We ran the Boltzmann equation for a metal (on r2SCAN's electron-phonon coupling, with PBEsol's spin-orbit correction) on La5SnTe4 (space group I4/m) and found that its r2SCAN electron mean free path at 300 K, including any spin-orbit correction is 7.3 nm, its phonon contribution to the electrical resistivity at 300 K is 29.83 μΩ-cm, its r2SCAN square-wire resistivity ρ (w = 8 nm, T = 300 K, any SOC correction included) is 42.5 μΩ-cm, its Drude relaxation time at 300 K (r2SCAN, with any spin-orbit correction) is 11.9 fs, its resistivity anisotropy ρ_max/ρ_min (r2SCAN, with any spin-orbit correction) is 1.20 and its minimum over directions of the phonon-limited resistivity ρ at 300 K (r2SCAN, with SOC correction if any) is 26.51 μΩ-cm.
We ran phonons alone in r2SCAN, at 300 K on Ti6Ge5 (space group Ibam) and found that its r2SCAN electron mean free path at 300 K, including any spin-orbit correction is 1.5 nm and its phonon-limited electrical resistivity at 300 K (r2SCAN, including any spin-orbit correction) is 175.29 μΩ-cm.
We ran phonons alone in r2SCAN, at 300 K on La2Rh2Ge (space group C2/c) and found that its r2SCAN electron mean free path at 300 K, including any spin-orbit correction is 1.3 nm and its phonon-limited electrical resistivity at 300 K (r2SCAN, including any spin-orbit correction) is 202.49 μΩ-cm.
When Tc3Al2 (space group P4/nmm) is calculated with phonons alone in r2SCAN, at 300 K, the r2SCAN electron mean free path at 300 K, including any spin-orbit correction is 9.1 nm and the phonon contribution to the electrical resistivity at 300 K is 22.11 μΩ-cm.
We ran phonons alone in r2SCAN, at 300 K on Pr3Ni2B2N3 (space group I4/mmm) and found that its r2SCAN electron mean free path at 300 K, including any spin-orbit correction is 4.1 nm and its phonon-limited electrical resistivity at 300 K (r2SCAN, including any spin-orbit correction) is 50.51 μΩ-cm.
When Hf2ZrSnN (space group Cmcm) is calculated with the Boltzmann equation for a metal (on r2SCAN's electron-phonon coupling, with PBEsol's spin-orbit correction), the r2SCAN electron mean free path at 300 K, including any spin-orbit correction is 4.5 nm, the phonon contribution to the electrical resistivity at 300 K is 45.23 μΩ-cm, the r2SCAN square-wire resistivity ρ (w = 8 nm, T = 300 K, any SOC correction included) is 29.7 μΩ-cm, the Drude relaxation time at 300 K (r2SCAN, with any spin-orbit correction) is 9.8 fs, the resistivity anisotropy ρ_max/ρ_min (r2SCAN, with any spin-orbit correction) is 5.16 and the minimum over directions of the phonon-limited resistivity ρ at 300 K (r2SCAN, with SOC correction if any) is 22.49 μΩ-cm.
When Hf3SiC (space group Cmcm) is calculated with the Boltzmann equation for a metal (on r2SCAN's electron-phonon coupling, with PBEsol's spin-orbit correction), the r2SCAN electron mean free path at 300 K, including any spin-orbit correction is 5.2 nm, the phonon-limited electrical resistivity at 300 K (r2SCAN, including any spin-orbit correction) is 29.83 μΩ-cm, the r2SCAN square-wire resistivity ρ (w = 8 nm, T = 300 K, any SOC correction included) is 24.6 μΩ-cm, the Drude relaxation time at 300 K (r2SCAN, with any spin-orbit correction) is 10.2 fs, the maximum-to-minimum directional resistivity ratio is 2.68 and the intrinsic (phonon-limited) resistivity along the easy transport direction at 300 K is 17.44 μΩ-cm.
We ran the Boltzmann equation for a metal (on r2SCAN's electron-phonon coupling, with PBEsol's spin-orbit correction) on Ir3Zn (space group Imm2) and found that its r2SCAN electron mean free path at 300 K, including any spin-orbit correction is 7.3 nm, its phonon-limited electrical resistivity at 300 K (r2SCAN, including any spin-orbit correction) is 15.05 μΩ-cm, its r2SCAN square-wire resistivity ρ (w = 8 nm, T = 300 K, any SOC correction included) is 12.8 μΩ-cm, its τ_Drude(300 K) is 12.2 fs, its resistivity anisotropy ρ_max/ρ_min (r2SCAN, with any spin-orbit correction) is 3.07 and its minimum over directions of the phonon-limited resistivity ρ at 300 K (r2SCAN, with SOC correction if any) is 9.35 μΩ-cm.
We ran phonons alone in r2SCAN, at 300 K on Y6P5 (space group C2/m) and found that its r2SCAN electron mean free path at 300 K, including any spin-orbit correction is 17.3 nm and its phonon-limited electrical resistivity at 300 K (r2SCAN, including any spin-orbit correction) is 23.36 μΩ-cm.
We ran phonons alone in r2SCAN, at 300 K on orthorhombic ruthenium diboride and found that its r2SCAN electron mean free path at 300 K, including any spin-orbit correction is 8.9 nm and its phonon contribution to the electrical resistivity at 300 K is 28.36 μΩ-cm. Measurements on it find a resistivity of 22.5 μΩ cm (orthorhombic layered, puckered boron honeycomb, 315 K, electrical transport).
We ran the Boltzmann equation for a metal (on r2SCAN's electron-phonon coupling, with PBEsol's spin-orbit correction) on ZrTaSi (space group Pnma) and found that its r2SCAN electron mean free path at 300 K, including any spin-orbit correction is 6.2 nm, its phonon-limited electrical resistivity at 300 K (r2SCAN, including any spin-orbit correction) is 33.58 μΩ-cm, its r2SCAN square-wire resistivity ρ (w = 8 nm, T = 300 K, any SOC correction included) is 36.3 μΩ-cm, its Drude relaxation time at 300 K (r2SCAN, with any spin-orbit correction) is 14.6 fs, its maximum-to-minimum directional resistivity ratio is 2.48 and its intrinsic (phonon-limited) resistivity along the easy transport direction at 300 K is 21.99 μΩ-cm.
When HfZr2C3 (space group P-3m1) is calculated with the Boltzmann equation for a metal (on r2SCAN's electron-phonon coupling, with PBEsol's spin-orbit correction), the r2SCAN electron mean free path at 300 K, including any spin-orbit correction is 24.4 nm, the phonon contribution to the electrical resistivity at 300 K is 16.18 μΩ-cm, the r2SCAN square-wire resistivity ρ (w = 8 nm, T = 300 K, any SOC correction included) is 60.3 μΩ-cm, the Drude relaxation time at 300 K (r2SCAN, with any spin-orbit correction) is 28.9 fs, the resistivity anisotropy ρ_max/ρ_min (r2SCAN, with any spin-orbit correction) is 1.00 and the minimum over directions of the phonon-limited resistivity ρ at 300 K (r2SCAN, with SOC correction if any) is 16.16 μΩ-cm.